According to HSE06, Y3AuZn2 [P4/mmm] has a K_0 of 69 GPa.

According to GGA-PBEsol, Y3LuZn2In2 [P-4m2] has a volumetric mass density of 7.110 g/cm³, an average distance from each atom to its closest neighbor of 3.108 angstrom, a lattice parameter a of 5.092 angstrom, a unit cell dimension c of 7.225 angstrom, a mean interatomic distance between yttrium and its 8 nearest neighbouring atoms of 3.129 angstrom and a mean interatomic distance between lutetium and its 8 nearest neighbouring atoms of 3.099 angstrom.

According to GGA-PBEsol, TaVN2 [Pmma] has a Debye characteristic temperature from elastic data of 691.8 K.

According to SevenNet-l3i5 (machine-learned potential), A15 Ti3Ir ((001) in-plane biaxial strain of +1.2%) has a mean atomic volume of 15.9 A^3/atom. Measurements on unstrained Ti3Ir (Pm-3n) find a volume of 15.64 Å³/atom (diffraction).